Task: estimate the HSE06 result for Sc2Ag2Cu2InGa (P-4m2) (2 + 2 superlattice).
Answer: theoretical VBM–CBM gap 0.0 eV

Task: estimate the RPA@PBEsol result for Zr2Rh (I4/mmm) (remark: doubtful: it includes the strain energy of another functional's geometry).
Answer: formation energy -0.6 eV per atom

Task: estimate the MACE-MPA-0 (machine-learned potential) result for GaNbO4 (P2/c).
Answer: formation energy -2.4 eV per atom

Task: estimate the PBEsol result for anti-Ruddlesden–Popper As₂Ca₄O (I4/mmm).
Answer: mass per unit volume 3.505 g/cm³, average nearest-neighbour interatomic distance 2.547 Å, unit-cell edge length a 4.499 Å, c-axis lattice parameter 15.27 Å and mean nearest-neighbour distance of Ca 2.431 Å
In the lab, it shows a = 4.537 Å.

Q: What does r2SCAN give for monoclinic HgIn₄SSeTe (P2/m) (superlattice period 3 + 3)?
A: The formation energy is -0.4 eV per atom.

Q: What does PBEsol give for monoclinic AlGaN₄Sc₂ (Pm) (superlattice period 3 + 3)?
A: The mean nearest-neighbour (NN) distance of aluminum for a coordination number of 4 is 1.921 Å and the mean nearest-neighbour (NN) distance of gallium for a coordination number of 4 is 1.961 Å.

Task: estimate the rVV10 result for trigonal HfNbSSeTe₂ (P3m1) (superlattice period 2 + 2).
Answer: cell volume per atom 26 A^3/atom

Task: estimate the HSE06 result for CdTiO3 (R3c).
Answer: formation energy -2.4 eV per atom
As measured, CdTiO3 (hexagonal, R-3) has a formation enthalpy of -1186.6 kJ/mol, or -2.4597 eV/atom (298 K).

Task: estimate the HSE06 result for Mg2Ag3Hg (P-3m1) (remark: doubtful: it includes the strain energy of another functional's geometry).
Answer: formation energy -0.2 eV per atom

Q: What does PBEsol give for monoclinic Br₂F₄HfRb₂ (C2/m)?
A: The cell volume per atom is 25 A^3/atom.

Task: estimate the PBEsol result for orthorhombic Hf₂PSc (Cmcm).
Answer: formation energy -0.8 eV per atom

Q: What does LAK give for trigonal Co₂Cr₂GeSi (P3̄m1) (superlattice period 2 + 2) (remark: doubtful: it includes the strain energy of another functional's geometry)?
A: The formation energy is 0.1 eV per atom.